compound, symmetry, system, functional, remark, result, experiment
rocksalt AlAs, "Fm-3m, No. 225", -, MACE-MPA-0 (machine-learned potential), -, heat of formation -0.22 eV atom⁻¹, AlAs (F-43m): formation enthalpy = -120 kJ/mol
SrCaRu2O6 (strontium calcium ruthenium oxide), "I-42m, No. 121", under biaxial strain of +0.5% in the (001) plane, PBE, -, out-of-plane strain ε⊥ for the (001) orientation -0.360 %, -
MgZn7O8 (magnesium zinc oxide), "Pm, No. 6", "[010] axis strained by +1.6%, remaining dimensions unchanged", r2SCAN+D3(BJ), -, reciprocal of the direction-averaged inverse hole effective mass 0.661 m0, -
ZnAl2O4 spinel, -, -, revPBE, -, V/N 9.9 Å^3/atom, volume = 9.44 Å³/atom (diffraction)
VNbS4 (vanadium niobium sulfide), "P2/m, No. 10", -, PBEsol, -, heat of formation -0.92 eV atom⁻¹, -
CdHgS2 (cadmium mercury sulfide), "P3m1, No. 156", -, PBE, -, calculated direct band gap 0.264 eV, -
Ta2Nb2AsP3, "C2, No. 5", -, LDA, -, V/N 15.7 Å^3/atom, -
CdZnSe2 (cadmium zinc selenide), "P3m1, No. 156", -, GW (G0W0 from PBE), -, calculated band gap Eg 1.59 eV, "CdZnSe2 (alloy, F-43m): band gap = 2.1 eV (experimental value quoted from Adachi's 2009 compilation)"
CsCl-type RhIn, Pm-3m, -, r2SCAN, -, calculated band gap Eg 0.00 eV, -
ZnF2 (zinc fluoride), "P3121, No. 152", -, PBEsol, without LO-TO splitting, highest-frequency Γ mode without LO–TO splitting 529 cm^-1, ZnF2 (P42/mnm): highest zone-centre phonon = 522 cm⁻¹ (polarized Raman scattering at room temperature)
HfTaC2, P4/mmm, -, PBEsol, -, density 13.83 g/cm³; mean NN distance 2.255 Å; unit-cell parameter a 3.196 Å; c lattice constant 4.510 Å; avg. NN distance at the Hf site (6 neighbors) 2.258 Å, "Ta0.5Hf0.5C (alloy, rock salt, Fm-3m): density = 13.6 g/cm³ (X-ray diffraction)"
AgCd2AlS4 (silver cadmium aluminum sulfide), "Pmn21, No. 31", "(001) biaxial strain, ε∥ = +3%, ε⊥ = 0", PBEsol, -, E_strain 16.52 meV atom⁻¹; mean in-plane stress σ∥ (positive = tensile) 3.843 GPa, -
Co2Ni2Cu, R-3m, -, RPBE, -, calculated band gap Eg 0.00 eV, -
GeSi4C5, "R3m, No. 160", pressurized to 3 GPa, rev-vdW-DF2, -, unit-cell parameter a 2.697 Å; c lattice constant 50.49 Å; density 3.837 g/cm³; mean NN distance 1.882 Å; shortest Ge–neighbor distance in the first coordination shell 2.579 Å; longest Ge bond length in the first coordination shell 2.697 Å, -
MoS2, -, "sheet, +1% uniaxial strain along a shortest lattice vector, other dimensions held", non-SCC DFTB+LJ (tight binding), -, effective mass of electrons 0.58 m0, -
Sr2ZrNbO6 (strontium zirconium niobium oxide), "Pmm2, No. 25", pressurized to 6 GPa, PBEsol, -, unit-cell parameter a 4.030 Å; b 8.078 Å; c lattice constant 4.031 Å; density 5.762 g/cm³; mean NN distance 2.165 Å; avg. NN distance at the Nb site (6 neighbors) 2.003 Å, -
Ag2ClI, P4mm, -, PBEsol0, -, calculated direct band gap 2.794 eV, -
L12 PtNi3, -, with the lattice vectors of PtCu3, r2SCAN, -, spin polarization around the Fermi energy -77.16 %; largest local magnetic moment (spin contribution) 0.893 μB, -
GaAlO3 (gallium aluminum oxide), "Cm, No. 8", under biaxial strain of -3% in the (010) plane, HSE06@PBE, -, calculated direct band gap 5.128 eV, "GaAlO3 (alloy, R-3c): band gap = 6.45 eV (film, XPS energy-loss onset)"
Tl4V2O7 (thallium vanadium oxide), "P-3m1, No. 164", -, HSE06, -, calculated direct band gap 3.480 eV, -
SnHgS2, P-4m2, -, LDA, without LO-TO splitting, highest-frequency Γ mode without LO–TO splitting 240 cm^-1, -
SrMg2N2, P-3m1, -, PBEsol, -, calculated direct band gap 1.656 eV, -
AlBAs2, "R3m, No. 160", +3.6% uniaxial strain parallel to [1-100], PBE, -, average transverse strain -0.622 %, -
rocksalt GaN, "Fm-3m, No. 225", -, PBE, -, V/N 9.7 Å^3/atom, GaN (P63mc): volume = 11.52 Å³/atom (diffraction)